First-principles data

Compound  Space group  System  Functional  Remark  Result  experiment
LaAgCdP2  P3m1  neutral Cd-on-La antisite, 45-atom cell  HSE06 hybrid DFT  -  theoretical widest gap near the Fermi level 0.763 eV; theoretical gap between filled and empty levels 0.000 eV  -
Ta2VO6  C2/m  -  HSE06 hybrid DFT  -  theoretical widest gap near the Fermi level 2.557 eV; theoretical gap between filled and empty levels 2.557 eV; largest spin moment on one atom 2.442 μB  -
H2CuFe2As2O10  P-1  Sn_{As}, 1 in every 4 substituted  HSE06 hybrid DFT  not the ground state; doubtful  theoretical widest gap near the Fermi level 1.165 eV; theoretical gap between filled and empty levels 1.123 eV; net spin moment of the cell 17 μB; largest spin moment on one atom 4.254 μB  -
MgMoF6  C2/m  S substituting for F (site 1 of 2), 1 in 24  PBE0  doubtful  theoretical widest gap near the Fermi level 3.113 eV  -
YHOS  P21/m  Zr_{Y}, 1 in every 8 substituted  HSE06 hybrid DFT  -  theoretical widest gap near the Fermi level 2.431 eV; theoretical gap between filled and empty levels 1.026 eV; net spin moment of the cell 1 μB; largest spin moment on one atom 0.488 μB  -
Tl2Sn2S3  C2/c  Sn_{Tl}⁰, 28-atom supercell  HSE06 hybrid DFT  -  theoretical widest gap near the Fermi level 1.098 eV; theoretical gap between filled and empty levels 0.000 eV  -
NaCaClBr2  Cmcm  -  r2SCAN meta-GGA  -  theoretical widest gap near the Fermi level 5.022 eV; theoretical gap between filled and empty levels 5.022 eV  -
ZnAl2O4 spinel  Fd-3m  Sc substituting for Al, 1 in 16  rev-vdW-DF2  -  theoretical widest gap near the Fermi level 4.022 eV; theoretical gap between filled and empty levels 4.022 eV  -
MgSO4  Pmn21  v_{O}⁰ (site 2 of 3), 24-atom supercell  HISS  -  theoretical widest gap near the Fermi level 8.202 eV; theoretical gap between filled and empty levels 8.202 eV  -
Ga2SSe2  I41md  Ge_{Ga}, 1 in every 12 substituted  DFT (PBEsol)  -  theoretical widest gap near the Fermi level 0.639 eV; theoretical gap between filled and empty levels 0.000 eV  -
CrO2F2  P21/c  Nb_{Cr}, 1 in every 8 substituted  MS1  doubtful: this method may have relaxed the cell to another structure than the given one  theoretical widest gap near the Fermi level 2.429 eV; theoretical gap between filled and empty levels 2.429 eV  -
InAl5P6  C222  Si_{P} (next to 3 Al and 1 In), 1 in every 12 substituted  WC  -  theoretical widest gap near the Fermi level 0.907 eV; theoretical gap between filled and empty levels 0.000 eV  -
MnO  R-3m  Bi_{Mn}, -3.6% (0001) epitaxial strain, dopant fraction 1/14  HSE06 hybrid DFT  -  theoretical widest gap near the Fermi level 2.545 eV; theoretical gap between filled and empty levels 0.000 eV; net spin moment of the cell 6 μB; largest spin moment on one atom 4.518 μB  undoped MnO (Fm-3m): band gap = 4.1 eV (powder, O K-edge x-ray emission and absorption)
SrCaY4S8  R3m  neutral S vacancy (next to 1 Ca, 1 Sr and 2 Y), 28-atom cell  r2SCAN+rVV10  -  theoretical widest gap near the Fermi level 2.219 eV; theoretical gap between filled and empty levels 0.371 eV  -
brownmillerite Ca2Al2O5  -  -  r2SCAN+D3(BJ)-ATM  -  theoretical widest gap near the Fermi level 4.376 eV; theoretical gap between filled and empty levels 4.376 eV  -
Se  P212121  v_{Se}⁰ (site 2 of 4), 32-atom supercell  r2SCAN+rVV10  -  theoretical widest gap near the Fermi level 1.514 eV; theoretical gap between filled and empty levels 1.514 eV  undoped Se (P3121): band gap = 1.8 eV (298 K)
LaCuW2O8  P-1  P_{O} (site 7 of 8), 1 in every 16 substituted  r2SCAN meta-GGA  doubtful  theoretical widest gap near the Fermi level 0.752 eV  -
MnPdO4  P21/c  -  LC-ωPBE  -  theoretical widest gap near the Fermi level 6.608 eV; theoretical gap between filled and empty levels 6.608 eV; largest spin moment on one atom 2.827 μB  -
Mg2CdHg4Te7  Cm  Te_{i}⁰, 42-atom supercell  B3LYP  -  theoretical widest gap near the Fermi level 0.981 eV; theoretical gap between filled and empty levels 0.981 eV  -
Mg2GeO4  Fd-3m  -  r2SCAN50  -  theoretical widest gap near the Fermi level 9.324 eV; theoretical gap between filled and empty levels 9.324 eV  Mg2GeO4 (spinel, Fd-3m): optical gap = 5.1 eV (film, spectroscopic ellipsometry)
Sr3NBi  Pm-3m  Ge substituting for N, 1 in 7  HISS  doubtful  theoretical widest gap near the Fermi level 0.525 eV; net spin moment of the cell 1 μB; largest spin moment on one atom 0.435 μB  Sr3NBi (Pm-3m): optical gap = 0.89 eV (at an unstated temperature, by diffuse reflectance, on a powder)
berndtite (SnS<sub>2</sub>)  P-3m1, trigonal  rhenium on the tin site, 1 of 9 replaced  vdW-DF2  doubtful: it relaxed to a cell whose proportions differ from the given one's by over 8%  theoretical widest gap near the Fermi level 0.372 eV; theoretical gap between filled and empty levels 0.000 eV  undoped SnS2 (P-3m1): band gap = 2.2 eV (298 K, direct)
CuAlSe2  P42/m  -  DD-RSH-CAM  -  theoretical widest gap near the Fermi level 4.565 eV; theoretical gap between filled and empty levels 4.565 eV  CuAlSe2 (chalcopyrite, I-42d): band gap = 2.67 eV
In2CrMnO6  P1  N_{O} (site 4 of 6), 1 in every 18 substituted  HSE06 hybrid DFT  -  theoretical widest gap near the Fermi level 2.182 eV; theoretical gap between filled and empty levels 2.182 eV; net spin moment of the cell 20 μB; largest spin moment on one atom 3.512 μB  -
Cs2ZrCl4Br2  C2/m  v_{Br}⁰, 36-atom supercell  r2SCAN meta-GGA  -  theoretical widest gap near the Fermi level 3.499 eV; theoretical gap between filled and empty levels 0.125 eV  -
InGa7P5As3  Cm  -  DFT (PBEsol)  -  theoretical widest gap near the Fermi level 0.977 eV; theoretical gap between filled and empty levels 0.977 eV  -
GeSi4C5  C2  neutral Li interstitial, 40-atom cell  SCAN  -  theoretical widest gap near the Fermi level 0.775 eV; theoretical gap between filled and empty levels 0.000 eV  -
Li2CdGeO4  Pmn21  Ga substituting for Ge, 1 in 4  r2SCAN meta-GGA  -  theoretical widest gap near the Fermi level 2.522 eV; theoretical gap between filled and empty levels 0.265 eV  -
KH3Cu2S2O10  C2/m  -  AM05  -  theoretical widest gap near the Fermi level 3.541 eV; theoretical gap between filled and empty levels 0.196 eV  -
Y2Sc5InN8  P4/mmm  In_{Sc}⁰ (site 2 of 2), 32-atom supercell  HSE06 hybrid DFT  -  theoretical widest gap near the Fermi level 1.496 eV; theoretical gap between filled and empty levels 1.496 eV  -
FeSO4F  C2/c  Sn_{Fe}, 1 in every 4 substituted  r2SCAN+rVV10  not the ground state  theoretical widest gap near the Fermi level 1.598 eV; theoretical gap between filled and empty levels 0.036 eV  -
LiSrCuF6  P312  O_{F}, 1 in every 18 substituted  HSE06 hybrid DFT  -  theoretical widest gap near the Fermi level 4.150 eV; theoretical gap between filled and empty levels 3.192 eV; net spin moment of the cell 7 μB; largest spin moment on one atom 1.314 μB  -